* Rb2PdAgF6 (I4/mmm), -3% uniaxial strain along [001], other dimensions held: PW91 D(E) averaged from about 0.2 eV below to about 0.2 eV above E_F 0.392 states/eV per atom, strain energy E_s 4.093 meV per atom, tension-positive uniaxial stress -2.894 GPa
* α-N4Si3, +2.4% biaxial strain in the (10-10) plane: r²SCAN computed minimum vertical band gap 5.163 eV; vs experiment: unstrained N4Si3 (P31c): optical gap = 5.6 eV (powder, diffuse reflectance edge)
* Nb3O8W (C2/m, No. 12), -0.75% uniaxial strain along [010]: PBE strain energy E_s 0.399 meV per atom, tension-positive uniaxial stress -2.192 GPa
* TaNb (Pm-3m), on the lattice of TaW: AM05 computed band gap 0.00 eV
* fcc Au: RPBE+D3 volume 18.4 Å³ per atom; vs experiment: volume = 16.88 Å³/atom (293 K, diffraction)
* Mo3S6Te2W (Imm2, No. 44): optB86b-vdW (remark: doubtful: it includes the strain energy of another functional's geometry) enthalpy of formation -0.81 eV per atom
* AlCu2GaO4 (C2/m, No. 12): PBE+U (remark: doubtful) orientationally averaged effective hole mass (harmonic average) 2.610 m_e
* CdCrTe2 (R3m, No. 160): PBE density ρ 5.240 g/cm^3, mean nearest-neighbour (NN) spacing 2.751 Å, lattice parameter along the a axis 4.542 Å, unit-cell edge length c 22.33 Å, average distance from the Cd site to its 4 nearest neighbors 2.846 Å
* antifluorite Li2S (Fm-3m, No. 225), +1.2% biaxial strain in the (110) plane: PBE strain energy E_s 1.087 meV per atom, mean in-plane stress σ_∥ (positive = tensile) 1.096 GPa
* BiO3Ru (R3c, No. 161): MACE-MPA-0 (machine-learned potential) Hill shear modulus 36.33 GPa, polycrystalline Young's modulus (Hill) 99.24 GPa, c11 211.5 GPa, c12 155.1 GPa, c13 92.69 GPa, c33 116.0 GPa
* Cd2SSe (Cm, No. 8), Cm order with 56% unlike pairs: LDA enthalpy of formation -0.61 eV per atom
* FeMgO3 (R-3, No. 148): PBE enthalpy of formation -1.81 eV per atom
* CoHfNiRu (F-43m, No. 216): PBE+rVV10L volume 14.1 Å³ per atom
* Co3NiSi4 (R3, No. 146), -2% biaxial strain in the (11-20) plane: GFN1-xTB (tight binding) volume 11.5 Å³ per atom
* ReSe8W3 (P-6m2, No. 187), -1.6% uniaxial strain along [11-20]: LDA computed band gap 0.00 eV
* As4Sn3 (P-43m, No. 215): PBE density ρ 5.391 g/cm^3, mean nearest-neighbour (NN) spacing 2.686 Å, lattice parameter along the a axis 5.867 Å, average distance from the Sn site to its 4 nearest neighbors 2.686 Å
* Mo2S3Se, isolated sheet: PBE (remark: doubtful) EA 3.79 eV
* CsKNiF6 (F-43m): PBE+U computed band gap 2.61 eV
* InN2Sc (P-3m1, No. 164), +2.4% uniaxial strain along [0001], other dimensions held: PBE (remark: doubtful) ε(0) 56.4
* ClFeO (P2/c, No. 13), +0.5% uniaxial strain along [100]: LDA largest local magnetic moment (spin contribution) 3.776 μ_B
* GeIn2O7Si (Cm, No. 8), +2.4% biaxial strain in the (001) plane, other dimensions held: HSE06@PBE computed band gap 3.81 eV
* Al3AsIn3P5 (Pmm2, No. 25): PBE orientationally averaged effective hole mass (harmonic average) 0.259 m_e
* Ta3NbO10 (Amm2), +1.6% biaxial strain in the (001) plane, other dimensions held: PBEsol strain energy E_s 4.739 meV per atom, mean in-plane stress σ_∥ (positive = tensile) 3.052 GPa
* MgO6Si2Zn (R3, No. 146), +1.5% biaxial strain in the (10-10) plane, other dimensions held: rigid-ion Morse (force field) strain energy E_s 5.349 meV per atom, mean in-plane stress σ_∥ (positive = tensile) 5.869 GPa
* LiNbO3 (P21/c): PET-MAD-S 1.6 (machine-learned potential) volume 12.0 Å³ per atom; vs experiment: LiNbO3 (R3c): volume = 10.62 Å³/atom (293 K, diffraction)
* SnSi3 (R3m), -1.5% uniaxial strain along [0001]: PBEsol0 computed band gap 1.25 eV
* As2Ga7N2P3 (Cm, No. 8): PBEsol volume 17.8 Å³ per atom
* Be2CLi2Te (P4mm, No. 99), at 20 GPa: PW91 D(E) averaged from about 0.2 eV below to about 0.2 eV above E_F 0.191 states/eV per atom
* C7Si (P-43m, No. 215), +1.6% biaxial strain in the (001) plane: GW (G0W0 from PBE) computed minimum vertical band gap 3.610 eV
* HfO4V (P2_1, No. 4): CHGNet 0.3.0 (machine-learned potential) (remark: doubtful: it relaxed to a cell whose proportions differ from the given one's by over 8%) Hill shear modulus 57.44 GPa, polycrystalline Young's modulus (Hill) 153.9 GPa, Poisson's ratio (Voigt–Reuss–Hill average) 0.340, polycrystalline longitudinal sound velocity 5.766 km/s, shear sound speed (polycrystalline) 2.841 km/s, Debye temperature from elastic constants 421.8 K
* Co3Ta (R-3m, No. 166), at 15 GPa: PBEsol D(E) averaged from about 0.4 eV below to about 0.4 eV above E_F 0.997 states/eV per atom
* CoNi2Cu (P-6m2): r²SCAN D(E) averaged from about 0.2 eV below to about 0.2 eV above E_F 0.986 states/eV per atom, Fermi-surface average of v_F 3.473 10⁵ m/s, electron spin polarization in an energy window around E_F -70.27 %, largest local magnetic moment (spin contribution) 1.992 μ_B